Experiment gives LiZnPS4 (I-4) an optical gap of 3.38 eV (at an unstated temperature). At the hybrid DFT (HSE06) level, tetragonal LiZnPS4 (lithium zinc thiophosphate) (space group No. 82) shows a calculated energy band gap of 3.69 eV.